Computed values

double perovskite Ba2YSbO6, point defect In_Y, substituted fraction x = 1/4
functional: HISS
calculated largest E_g near the Fermi energy: 5.849 eV
calculated E_LUMO − E_HOMO: 5.849 eV

Hf6C5O in C2/m, (010) surface, 14.6 Å film
functional: PBEsol
γ_surf: 4.4 J/m^2

Pt2AuZn6 in C2/m
functional: MACE-MPA-0 (machine-learned potential)
Hill-averaged shear modulus G_H: 34.36 GPa
Young's modulus E in the Hill approximation: 93.62 GPa
VRH Poisson's ratio: 0.362
v_L (polycrystal): 3.621 km s⁻¹
S-wave velocity of the polycrystalline material: 1.682 km s⁻¹
θ_D from the mean sound velocity: 229.3 K

iron silicide Fe8Si in I4/mmm, (101) surface, 12.5-Å-thick slab
functional: HSE06
remark: doubtful
work function Φ: 3.9 eV

MnFe2Ni3 intermetallic in C2/m, (100) surface, 7.4-Å-thick slab
functional: LDA
remark: doubtful: it includes the strain energy of another functional's geometry
γ_surf: 3.1 J/m^2

InGa2P2Sb in Cm, (010) surface, 6.2 Å film
functional: sX-LDA
electron affinity (EA): 4.8 eV

rutile titanium dioxide(001) surface in P4_2/mnm, 5.9-Å-thick slab
functional: PBEsol
calculated E_g: 2.7 eV
experiment: bulk TiO2 (rutile, P42/mnm): band gap 3.0 eV (direct)

calcium antimonide CaSb in P6_3/mmc, (10-10) surface, 12.3-Å-thick slab
functional: PBEsol
remark: doubtful: the cells may differ in a second way, such as a distortion that only some of them made, so their differences needn't come from the stated change
work function Φ: 3.1 eV

FeGaAl intermetallic in I4mm, (100) surface, 12.1-Å-thick slab
functional: HSE06
net magnetic moment μ: 0.4 Bohr magnetons per atom

CoNi7 intermetallic in Fm-3m, point defect Pt_Ni (next to 12 Ni), substituted fraction x = 1/28
functional: r2SCAN
cell parameter a: 7.008 angstrom
mean dopant-site bond length (CN = 12): 2.524 angstrom
relative variation of the volume per atom: 1.701 %

orthorhombic magnesium tin nitride(100) surface, 8.9-Å-thick slab
functional: HISS
calculated E_g (direct): 1.850 eV
experiment: bulk MgSnN2 (alloy, Fm-3m): band gap 2.3 eV

tetragonal diplatinum silicide
functional: r2SCAN+SOC
DOS within ~0.4 eV of E_F: 0.280 states/eV per atom